Calculated properties

Al3As2Sb (Imm2), +1.12% [100]/[001] shear strain; DFT (PBEsol); calculated smallest valence-to-conduction band gap at the same k-point 1.056 eV
Sr4GeBr4 (P-43m), on the lattice of Ca4GeBr4; HSE06 hybrid DFT; calculated smallest valence-to-conduction band gap at the same k-point 0.801 eV
CO2 (C2/c); DFT-LDA; calculated smallest valence-to-conduction band gap at the same k-point 7.289 eV
CrSi2 (P6422), uniaxial [0001] strain of +1.2%; GW (G0W0@PBE); calculated smallest valence-to-conduction band gap at the same k-point 0.745 eV; vs experiment: unstrained CrSi2 (P6222): smallest direct gap = 0.67 eV (optical absorption)
Li6O2ClBr (P4/mmm); HSE06@PBE; calculated smallest valence-to-conduction band gap at the same k-point 6.177 eV
CuGa2Al3O8 (P1); HSEsol; calculated smallest valence-to-conduction band gap at the same k-point 1.912 eV
BiSbSe3 (Pnma), uniaxial [010] strain of -3%; HSE06@PBE; calculated smallest valence-to-conduction band gap at the same k-point 1.232 eV
GeSi3O8 (P321), ε_biax = +1% in the (0001) plane; DFT (PBEsol); calculated smallest valence-to-conduction band gap at the same k-point 4.527 eV
Ga3AlO6 (R3), ε_biax = +2% in the (0001) plane; GW (G0W0@PBE); calculated smallest valence-to-conduction band gap at the same k-point 4.497 eV; vs experiment: Al0.5Ga1.5O3 (alloy, monoclinic beta, C2/m): band gap = 5.15 eV (film, XPS energy loss onset)
InGa3N4 (P-4m2), -1.2% biaxial strain in the (001) plane; DFT (PBE); calculated smallest valence-to-conduction band gap at the same k-point 0.978 eV; vs experiment: InGa3N4 (alloy, P63mc): band gap = 2.55 eV (film, 105 nm, 295 K, optical transmission)
BaSnZr2O6 (Amm2); RPBE; calculated smallest valence-to-conduction band gap at the same k-point 3.545 eV
Zr2HfO6 (P-3m1); HSE06 hybrid DFT; calculated smallest valence-to-conduction band gap at the same k-point 5.250 eV
PbZrO3 (I4/m); PBEsol+U; calculated smallest valence-to-conduction band gap at the same k-point 2.310 eV
Al2PAs (P3m1), +2% biaxial strain in the (0001) plane; HSE06@PBE; calculated smallest valence-to-conduction band gap at the same k-point 2.723 eV
2H-GaSb; DFT (PBEsol) (remark: doubtful: the gap is so narrow that the bands may be crossed or inverted); calculated smallest valence-to-conduction band gap at the same k-point 0.061 eV; vs experiment: GaSb (P63mc): band gap = 0.84 eV (nanostructure, monochromated valence EELS onset)
ZnAl2SiN4 (Pm); DFT (PBE); calculated smallest valence-to-conduction band gap at the same k-point 2.466 eV